formula; space group; case; method; remark; magnetic moment [μB per atom]; measured
Sr2NiO2Br2; I4/mmm; spins alternating (001) planes; rev-vdW-DF2; -; 0.0; -
L10 iron platinum; -; P = 8 GPa; WC; -; 1.6; FePt (P4/mmm) at ambient pressure: net moment = 1.7 μB/atom
ErPdAs; F-43m; on the lattice of ErPdSb; WC; -; 0.9; -
CoFe7; Fm-3m; -; rVV10; -; 1.1; -
monoclinic Ba4ZnCuF12; C2/m, #12; -; HSE12s; -; 0.1; -
tetragonal Co2PtPd; P4/mmm, #123; -; DFT-r2SCAN; -; 1.2; -
orthorhombic osmium tetrachloride (OsCl4); Cmmm, #65; -; DFT-HSE06; -; 0.0; -
tetragonal PdCoSn; P4/nmm, #129; -; SOGGA; -; 0.3; -
orthorhombic Co4CO; Fdd2, #43; with the lattice vectors of Co4CN; DFT-PBEsol; -; 0.2; -
tetragonal MnFe2In3; P4/mmm, #123; -; DFT-HSE06; not the ground state; 1.5; -
rhombohedral Sc3FeO6; R-3, #148; -; HLE17; not the ground state; 0.5; -
orthorhombic YMnGe2; Cmcm, #63; -; DFT-r2SCAN; not the ground state; 0.8; -
rhombohedral HfZrVSe6; R3, #146; -; HSE06+D3(BJ); -; 0.1; -
cubic MnFe2Si; Fm-3m, #225; -; DFT-PBEsol; -; 0.8; saturation moment per atom = 0.44 μB (L21, spontaneous magnetisation at 4.2 or 5 K)
Heusler Co2MnGa; Fm-3m, #225; -; SOGGA; doubtful: the result may owe much to the strain of another method's geometry; 1.0; saturation moment per atom = 1.012 μB (L21 full Heusler (Cu2MnAl type), magnetometry)
tetragonal CaIrFeGe2; I-4m2, #119; -; DFT-PBEsol; -; 0.2; -
tetragonal MgMnSi; P4/nmm, #129; +1.2% uniaxial strain parallel to [001]; DFT-HSE06; -; 1.1; -
triclinic SrCu2BiF8; P-1, #2; -; DFT-r2SCAN; -; 0.1; -
monoclinic Pt2Pd2Ni5; C2/m, #12; -; DFT-PBEsol; -; 0.5; -
cubic MnCo2; Fd-3m, #227; -; PBEsol+SOC; -; 2.3; -
FePd3Ag; Cmcm; -; HISS; -; 0.8; -
tetragonal vanadium monoxide (VO); I-4m2, #119; -; BEEF-vdW; -; 0.0; -
tetragonal K2VCl5Br; I4mm, #107; with the lattice vectors of Tl2VCl5Br; DFT-HSE06; -; 0.1; -
cubic La6GdSe8; Fm-3m, #225; under biaxial strain of -2.4% in the (001) plane; DFT-HSE06; -; 0.5; -